{"formula": "BaSnO₃", "sg": "P6₃/mmc", "xc": "DFT-PBEsol", "D_calc [g/cm^3]": 6.223, "average distance from each atom to its closest neighbor [Å]": 2.263, "unit cell dimension a [Å]": 5.873, "unit-cell edge length c [Å]": 5.432, "⟨dNN⟩ (Sn site, 6-fold coordination) [Å]": 2.095, "experiment": "BaSnO3 (cubic perovskite, Pm-3m): density 7.23 g/cm³ (calculated from measured lattice constant)"}
{"formula": "RbInClBr", "sg": "P4mm", "xc": "DFT-PBEsol", "D_calc [g/cm^3]": 4.421, "average distance from each atom to its closest neighbor [Å]": 3.320, "unit cell dimension a [Å]": 3.893, "unit-cell edge length c [Å]": 7.825, "⟨dNN⟩ (Rb site, 14-fold coordination) [Å]": 3.617}
{"formula": "SnMoS4", "sg": "P-6m2", "xc": "PBE+D3(BJ)", "D_calc [g/cm^3]": 4.884, "average distance from each atom to its closest neighbor [Å]": 2.500, "unit cell dimension a [Å]": 3.367, "unit-cell edge length c [Å]": 11.88, "⟨dNN⟩ (Sn site, 6-fold coordination) [Å]": 2.546}
{"formula": "hexagonal delafossite CuScO₂", "xc": "DFT (LDA)", "D_calc [g/cm^3]": 4.803, "average distance from each atom to its closest neighbor [Å]": 1.867, "unit cell dimension a [Å]": 3.165, "unit-cell edge length c [Å]": 11.20, "⟨dNN⟩ (Sc site, 6-fold coordination) [Å]": 2.086, "experiment": "a = 3.217, c = 11.405 Å (200 K, diffraction)"}
{"formula": "Sr2PbSnO6", "sg": "P4/mmm", "xc": "DFT-PBEsol", "D_calc [g/cm^3]": 6.941, "average distance from each atom to its closest neighbor [Å]": 2.218, "unit cell dimension a [Å]": 4.147, "unit-cell edge length c [Å]": 8.307, "⟨dNN⟩ (Pb site, 6-fold coordination) [Å]": 2.096}
{"formula": "PbGe₃SSe₃", "sg": "Pm", "xc": "rev-vdW-DF2", "D_calc [g/cm^3]": 5.976, "average distance from each atom to its closest neighbor [Å]": 2.563, "unit cell dimension a [Å]": 4.422, "b [Å]": 3.928, "unit-cell edge length c [Å]": 11.10, "β (conventional cell) [degrees]": 90.44}
{"formula": "YAlN₂", "sg": "R3̄m", "xc": "DFT-PBE", "D_calc [g/cm^3]": 5.162, "average distance from each atom to its closest neighbor [Å]": 2.219, "unit cell dimension a [Å]": 3.222, "unit-cell edge length c [Å]": 15.45, "⟨dNN⟩ (Y site, 6-fold coordination) [Å]": 2.360}
{"formula": "YHg", "sg": "Pm-3m", "case": "-2% biaxial strain in the (001) plane", "xc": "DFT-r2SCAN", "D_calc [g/cm^3]": 9.578, "average distance from each atom to its closest neighbor [Å]": 3.196, "minimum first-shell distance around Y [Å]": 3.196, "maximum first-shell Y–neighbour separation r_max [Å]": 3.196, "out-of-plane strain normal to (001) [%]": 2.636}
{"formula": "Ti₅TaO₁₀", "sg": "Amm2", "xc": "DFT-PBEsol", "D_calc [g/cm^3]": 5.231, "average distance from each atom to its closest neighbor [Å]": 1.926, "unit cell dimension a [Å]": 9.970, "b [Å]": 3.805, "unit-cell edge length c [Å]": 9.712, "⟨dNN⟩ (Ta site, 6-fold coordination) [Å]": 2.012}
{"formula": "Se", "sg": "Pmc2₁", "case": "pressurized to 4.5 GPa", "xc": "DFT-PBE", "D_calc [g/cm^3]": 6.102, "average distance from each atom to its closest neighbor [Å]": 2.628, "minimum distance from Se to any other atom [Å]": 2.628, "experiment": "Se (P3121) at ambient pressure: density 4.82 g/cm³ (298 K)"}
{"formula": "ZrNi₇Si₈", "sg": "Cmmm", "xc": "DFT-PBEsol", "D_calc [g/cm^3]": 6.327, "average distance from each atom to its closest neighbor [Å]": 2.405, "unit cell dimension a [Å]": 7.466, "b [Å]": 13.38, "unit-cell edge length c [Å]": 3.820, "avg. 1NN shell distance (Ni site) [Å]": 2.547}
{"formula": "Ca6AuSiN2", "sg": "Fm-3m", "xc": "DFT-r2SCAN", "D_calc [g/cm^3]": 3.711, "average distance from each atom to its closest neighbor [Å]": 2.597, "unit cell dimension a [Å]": 9.595, "⟨dNN⟩ (Au site, 12-fold coordination) [Å]": 3.392}
{"formula": "HfTa₂C₃", "sg": "Cmmm", "xc": "DFT-PBEsol", "D_calc [g/cm^3]": 14.09, "average distance from each atom to its closest neighbor [Å]": 2.232, "unit cell dimension a [Å]": 4.492, "b [Å]": 13.47, "unit-cell edge length c [Å]": 4.490}
{"formula": "Co₃O₄", "sg": "Fd3̄m", "case": "uniaxially strained by +1.5% along [001]", "xc": "DFT-PBE", "remark": "doubtful", "D_calc [g/cm^3]": 6.161, "average distance from each atom to its closest neighbor [Å]": 1.893, "minimum first-shell distance around Co [Å]": 1.878, "maximum first-shell Co–neighbour separation r_max [Å]": 1.939, "average transverse strain [%]": -0.676, "experiment": "unstrained Co3O4 (Fd-3m): density 6.07 g/cm³ (288 to 298 K)"}
{"formula": "cubic CdO₂", "xc": "DFT-PBEsol", "D_calc [g/cm^3]": 6.390, "average distance from each atom to its closest neighbor [Å]": 1.761, "unit cell dimension a [Å]": 5.315, "avg. 1NN shell distance (O site) [Å]": 1.487, "experiment": "a = 5.313 Å (cubic)"}
{"formula": "ordered Cd₀.₅Zn₀.₅Te", "sg": "R3̄m", "xc": "DFT-PBE", "D_calc [g/cm^3]": 6.824, "average distance from each atom to its closest neighbor [Å]": 2.941, "unit cell dimension a [Å]": 4.189, "unit-cell edge length c [Å]": 20.80, "⟨dNN⟩ (Te site, 6-fold coordination) [Å]": 2.977}
{"formula": "ZnGeN₂", "sg": "P2₁/c", "xc": "DFT-PBEsol", "D_calc [g/cm^3]": 5.779, "average distance from each atom to its closest neighbor [Å]": 1.890, "unit cell dimension a [Å]": 5.475, "b [Å]": 6.372, "unit-cell edge length c [Å]": 5.471, "β (conventional cell) [degrees]": 91.15}
{"formula": "NaCsGeCl₆", "sg": "F4̄3m", "case": "(110)-plane biaxial strain: +1.6%", "xc": "DFT-PBEsol", "D_calc [g/cm^3]": 2.728, "average distance from each atom to its closest neighbor [Å]": 2.501, "minimum first-shell distance around Cs [Å]": 3.563, "maximum first-shell Cs–neighbour separation r_max [Å]": 3.666, "out-of-plane strain normal to (110) [%]": -1.349}
{"formula": "cubic SnTe", "case": "(001)-plane biaxial strain: -2%", "xc": "DFT-PBEsol", "D_calc [g/cm^3]": 6.842, "average distance from each atom to its closest neighbor [Å]": 3.082, "minimum first-shell distance around Sn [Å]": 3.082, "maximum first-shell Sn–neighbour separation r_max [Å]": 3.147, "out-of-plane strain normal to (001) [%]": 0.061, "experiment": "unstrained SnTe (cubic, Fm-3m): density 6.45 g/cm³"}
{"formula": "PbSi₂N₄", "sg": "Cc", "xc": "DFT-PBE", "D_calc [g/cm^3]": 6.260, "average distance from each atom to its closest neighbor [Å]": 1.790, "unit cell dimension a [Å]": 6.717, "b [Å]": 10.15, "unit-cell edge length c [Å]": 5.904, "β (conventional cell) [degrees]": 122.7}
{"formula": "Pt₃Cd₃SnSb", "sg": "Pmm2", "xc": "DFT-PBE", "D_calc [g/cm^3]": 11.07, "average distance from each atom to its closest neighbor [Å]": 2.724, "unit cell dimension a [Å]": 4.157, "b [Å]": 7.056}
{"formula": "MnPdPt₂", "sg": "P4mm", "xc": "DFT-PBE", "D_calc [g/cm^3]": 15.06, "average distance from each atom to its closest neighbor [Å]": 2.718, "unit cell dimension a [Å]": 2.844, "unit-cell edge length c [Å]": 15.04, "avg. 1NN shell distance (Pt site) [Å]": 2.832}
{"formula": "LiCdPtSn", "sg": "F4̄3m", "xc": "DFT-PBEsol", "D_calc [g/cm^3]": 10.44, "average distance from each atom to its closest neighbor [Å]": 2.818, "unit cell dimension a [Å]": 6.508, "⟨dNN⟩ (Cd site, 8-fold coordination) [Å]": 2.818}
{"formula": "In3AlO6", "sg": "Cm", "xc": "DFT-PBEsol", "D_calc [g/cm^3]": 6.108, "average distance from each atom to its closest neighbor [Å]": 1.956, "unit cell dimension a [Å]": 12.95, "b [Å]": 3.275, "unit-cell edge length c [Å]": 6.049}
{"formula": "HfSnO4", "sg": "P-4m2", "xc": "DFT-PBEsol", "D_calc [g/cm^3]": 8.884, "average distance from each atom to its closest neighbor [Å]": 2.039, "unit cell dimension a [Å]": 3.563, "unit-cell edge length c [Å]": 5.318, "⟨dNN⟩ (Sn site, 4-fold coordination) [Å]": 2.045}
{"formula": "ZrS₂", "sg": "P2₁/c", "xc": "PBE+D3(BJ)", "D_calc [g/cm^3]": 4.360, "average distance from each atom to its closest neighbor [Å]": 2.538, "unit cell dimension a [Å]": 6.012, "b [Å]": 6.402, "unit-cell edge length c [Å]": 6.220, "β (conventional cell) [degrees]": 98.70, "experiment": "ZrS2 (hexagonal, P-3m1): density 3.82 g/cm³ (theoretical density)"}
{"formula": "CuCrTiSe₄", "sg": "Ima2", "xc": "DFT-PBEsol", "D_calc [g/cm^3]": 5.766, "average distance from each atom to its closest neighbor [Å]": 2.382, "unit cell dimension a [Å]": 7.434, "b [Å]": 10.31, "unit-cell edge length c [Å]": 7.205, "⟨dNN⟩ (Se site, 4-fold coordination) [Å]": 2.484, "experiment": "CuCrTiSe4 (spinel, Fd-3m): density 5.575 g/cm³ (X-ray density)"}
{"formula": "AgZn3SbO6", "sg": "R-3c", "xc": "DFT-PBEsol", "D_calc [g/cm^3]": 6.376, "average distance from each atom to its closest neighbor [Å]": 1.967, "unit cell dimension a [Å]": 8.904, "unit-cell edge length c [Å]": 11.87, "⟨dNN⟩ (Ag site, 11-fold coordination) [Å]": 2.599}
{"formula": "YTiO3", "sg": "R3c", "xc": "DFT (LDA)", "D_calc [g/cm^3]": 5.404, "average distance from each atom to its closest neighbor [Å]": 2.020, "unit cell dimension a [Å]": 5.389, "unit-cell edge length c [Å]": 13.55, "⟨dNN⟩ (Y site, 6-fold coordination) [Å]": 2.280}
{"formula": "Mg₂LiIr₃In₂", "sg": "P4̄m2", "xc": "DFT-PBE", "D_calc [g/cm^3]": 10.96, "average distance from each atom to its closest neighbor [Å]": 2.753, "unit cell dimension a [Å]": 4.541, "unit-cell edge length c [Å]": 6.332, "⟨dNN⟩ (Ir site, 8-fold coordination) [Å]": 2.764}
{"formula": "Ti₃Si", "sg": "P4₂/n", "xc": "DFT-r2SCAN", "D_calc [g/cm^3]": 4.390, "average distance from each atom to its closest neighbor [Å]": 2.565, "unit cell dimension a [Å]": 10.13, "unit-cell edge length c [Å]": 5.066, "avg. 1NN shell distance (Ti site) [Å]": 2.932, "experiment": "a = 10.206, c = 5.069 Å (Ti3P type)"}
{"formula": "Pd2GeSi", "sg": "P4/mmm", "xc": "DFT-PBE", "D_calc [g/cm^3]": 8.592, "average distance from each atom to its closest neighbor [Å]": 2.700, "unit cell dimension a [Å]": 4.424, "unit-cell edge length c [Å]": 3.096, "⟨dNN⟩ (Pd site, 8-fold coordination) [Å]": 2.700}